Simulation summary

trigonal TiVS2 (space group P-3m1, No. 164) by PBEsol → density of electronic states g(E) within roughly 0.4 eV on either side of the Fermi level 0.675 states/eV per atom, energy relative to the P-31m ordering -0.516 meV per atom
BaYCu2Pb2 (space group P-3m1) by PET-OMat-S (machine-learned potential) → Hill shear modulus 27.21 GPa, Hill-averaged Young's modulus 68.15 GPa, c11 102.9 GPa, c12 29.28 GPa, c13 23.75 GPa, c33 64.58 GPa
tetragonal FeRuPt4Ni4 (space group P4mm, No. 99) by rMS-RPBEl → net spin moment 0.72 μ_B/atom
Zn4SiGe3As8 (space group C2) by r2SCAN → density of electronic states g(E) within roughly 0.4 eV on either side of the Fermi level 0.085 states/eV per atom
Pt4PdFe7 (space group P-1) by r2SCAN → theoretical E_gap 0.00 eV
monoclinic Lu2SSe2 (space group C2, No. 5) by PBEsol+D3(BJ) (remark: doubtful: it includes the strain energy of another functional's geometry) → formation enthalpy -1.92 eV atom⁻¹
NaAuSe (space group Cmme) by N12 → mean atomic volume 26.4 A^3/atom
tetragonal MnNi5Ga4 (space group P4/mmm, No. 123) by r2SCAN → density of electronic states g(E) within roughly 0.2 eV on either side of the Fermi level 0.497 states/eV per atom, spin polarization ratio near the Fermi energy -17.21 %, maximum local spin moment 3.842 μ_B
rhombohedral Hf2GaN (space group R-3m, No. 166), -1% [11-20] uniaxial strain by PBEsol → theoretical E_gap 0.00 eV
trigonal Hf4S6SeTe (space group P3m1, No. 156) by rev-vdW-DF2 → density of electronic states g(E) within roughly 0.4 eV on either side of the Fermi level 0.200 states/eV per atom
monoclinic CuNCO (space group Cm, No. 8) by HSE06 → theoretical E_gap 3.94 eV
tetragonal RhPt2Cu4Ni (space group I4/mmm, No. 139), (001) biaxial strain, ε = -1.5% by WC → theoretical E_gap 0.00 eV
rhombohedral HgZn6Se7 (space group R3m, No. 160) by PBEsol (remark: doubtful: the gap is so narrow that the bands may be inverted) → hole eff. mass (directional harmonic avg.) 0.202 m₀
Nb2MoAl (space group Fm-3m) by PBEsol → mean atomic volume 16.4 A^3/atom
tetragonal CrCo2Ge (space group P4/mmm, No. 123), (110) biaxial strain, ε_∥ = +1.6%, ε_⊥ = 0 by PBEsol → mean nearest-neighbour distance 2.489 angstrom, minimum distance from Co to its nearest neighbors 2.489 angstrom, longest Co–X distance (X = first-shell neighbor) 3.018 angstrom
rhombohedral PtRu (space group R-3m, No. 166) by OFR2 → density of electronic states g(E) within roughly 0.2 eV on either side of the Fermi level 1.395 states/eV per atom, mean magnitude of the group velocity on the Fermi surface 4.384 10⁵ m/s
NiPS3 (space group C2/m) by rev-vdW-DF2 (remark: doubtful) → average electron effective mass 1.23 m₀
tetragonal TiNb2Al (space group P4_2/mmc, No. 131) by HSE06 → mean atomic volume 17.0 A^3/atom
La3In4Ge2 (space group C2/m) by r2SCAN → density of electronic states g(E) within roughly 0.2 eV on either side of the Fermi level 0.357 states/eV per atom, Hill shear modulus 36.92 GPa, Hill-averaged Young's modulus 91.14 GPa, Poisson's ratio ν_H in the Hill approximation 0.234, speed of sound (longitudinal, polycrystalline) 3.969 km s⁻¹, shear sound speed (polycrystalline) 2.338 km s⁻¹
orthorhombic Cr3Fe5 (space group Cmmm, No. 65) by optPBE-vdW (remark: doubtful) → net spin moment 0.46 μ_B/atom
orthorhombic Sc3Hf2TaPt6 (space group Cmmm, No. 65) by r2SCAN+rVV10 → density of electronic states g(E) within roughly 0.4 eV on either side of the Fermi level 0.750 states/eV per atom
Ta2WVTe8 (space group P3m1), +0.8% biaxial strain in the (0001) plane by rev-vdW-DF2 → theoretical E_gap 0.00 eV
rhombohedral Cd2Hg3S3Se2 (space group R-3m, No. 166) by MACE-MPA-0 (machine-learned potential) → lowest q = 0 optical phonon frequency ν_opt (minus sign if imaginary) -95.71 1/cm
2H-GaP, at 4 GPa by PBEsol → hole eff. mass (directional harmonic avg.) 0.280 m₀ [lab value: GaP (F-43m) at ambient pressure: hole mass 0.5 m_e (mean value)]
orthorhombic Al6AsSb5 (space group Pmm2, No. 25) by LDA → mean atomic volume 27.7 A^3/atom
Sc6FeAg2 (space group Amm2), +1.6% biaxial strain in the (010) plane, other dimensions held by PBEsol → density of electronic states g(E) within roughly 0.2 eV on either side of the Fermi level 1.639 states/eV per atom, E_strain 4.956 meV per atom, ⟨σ_∥⟩ (tension positive) 2.370 GPa
trigonal Nb3MoAl2B2 (space group P3m1, No. 156) by LDA → density of electronic states g(E) within roughly 0.2 eV on either side of the Fermi level 0.372 states/eV per atom
NiGe (space group P213), +1% uniaxial strain along [111] by PBEsol → mean atomic volume 12.7 A^3/atom [lab value: unstrained NiGe (Pnma): volume 13.40 Å³/atom (diffraction)]
monoclinic Zr2S3 (space group C2/m, No. 12) by SevenNet-0 (machine-learned potential) → mean atomic volume 20.6 A^3/atom
tetragonal SrPtSn2Ge (space group I4mm, No. 107), cell parameters taken from SrNiSn2Ge by optB88-vdW → theoretical E_gap 0.00 eV
HfPdCu (space group I4mm), -1.5% biaxial strain in the (110) plane by MVS → density of electronic states g(E) within roughly 0.2 eV on either side of the Fermi level 0.357 states/eV per atom, mean magnitude of the group velocity on the Fermi surface 5.268 10⁵ m/s
FeNi5 (space group P-62m) by r2SCAN → density of electronic states g(E) within roughly 0.2 eV on either side of the Fermi level 0.910 states/eV per atom, spin polarization ratio near the Fermi energy -68.65 %, maximum local spin moment 3.046 μ_B